KEuGeS4 (P21, No. 4) was studied in revPBE+D3, where its lattice parameter a equals 6.587 angstrom, its b equals 6.409 angstrom, its c-axis length equals 8.671 angstrom and its ∠(a, c) equals 108.74 °.
sillenite-type Bi12GeO20 was studied in vdW-DF3-opt2, where its formation enthalpy equals -1.4 eV per atom.
Within BEEF-vdW, LiGaO2 (Pna21) is found to have an elastic stiffness c33 of 160 GPa, an elastic stiffness c44 of 50.1 GPa and an elastic stiffness c66 of 52.4 GPa.
Within r²SCANh, Cs3Cu2I5 (Pnma, No. 62) is found to have a volume of 44 Å³ per atom. When it is measured, the volume is 42.57 Å³/atom (diffraction).
Cs2Sb (Pnma, No. 62) (on the r2SCAN+rVV10 structure) was studied in G0W0 and the Wannier-Mott model, for the lowest exciton, which may be dark or indirect (remark: estimated for the indirect exciton, with the direct one at 1.15 eV, and with the binding by the Wannier–Mott model), where its calculated optical gap E_opt equals 1.04 eV.
Within r²SCAN, corrected for spin-orbit coupling, Tl2CeP2S7 (P21/c) is found to have a formation enthalpy of -0.9 eV per atom.
Within DFT (r2SCAN), K2CrO4 (Pnma, No. 62) is found to have an ion-clamped dielectric constant of 2.69.
Within r²SCAN+D4, alpha-ZrW2O8 is found to have a formation enthalpy of -2.7 eV per atom.
FeAl2O4 (Fd-3m, No. 227) was studied in vdW-DF3-opt2, where its formation enthalpy equals -2.6 eV per atom. Measurements on it find a formation enthalpy of -1966.5 kJ/mol, or -2.9116 eV/atom.
Within DFT (PBE), ZnSe is found to have a calculated smallest direct gap of 1.13 eV. In the lab, ZnSe (F-43m) shows a band gap of 2.67 eV (zincblende).
PdPb2 (I4/mcm, No. 140) was studied in DFT (r2SCAN), where its lattice parameter a equals 6.928 angstrom and its c-axis length equals 5.908 angstrom. In the lab, PdPb2 (I4/mcm) shows a = 6.849, c = 5.833 Å (CuAl2 type, X-ray diffraction).
Li3NiCoMnO6 (C2, No. 5) was studied in PBE+D3 (remark: the highest of several in any direction), where its LO phonon frequency at Γ equals 630 cm^-1.
Within SCAN, langbeinite-type Tl2Cd2(SO4)3 is found to have an aggregate shear modulus of 20.4 GPa, an effective isotropic Young modulus Y of 52.5 GPa, a polycrystalline Poisson's ratio ν of 0.289, an elastic stiffness c11 of 76.4 GPa, an elastic stiffness c12 of 24.0 GPa and an elastic stiffness c13 of 24.0 GPa. Measurements on it find a C11 of 78 GPa (I (cubic), single crystal, Brillouin scattering) and a C12 of 30.6 GPa (I (cubic), single crystal, Brillouin scattering).
Within r²SCAN+rVV10, CsCl-type TiFe is found to have a bulk modulus of 211 GPa.
Sb2O5 (C2/c, No. 15) was studied in RPBE, where its lattice parameter a equals 12.993 angstrom, its b equals 4.974 angstrom, its c-axis length equals 5.566 angstrom and its ∠(a, c) equals 103.49 °. When it is measured, a = 12.65, b = 4.78, c = 5.42 Å (powder, X-ray diffraction, on the paper's own axes).
Bi2MnTe4 (R-3m) was studied in rev-vdW-DF2, where its bulk modulus equals 33 GPa.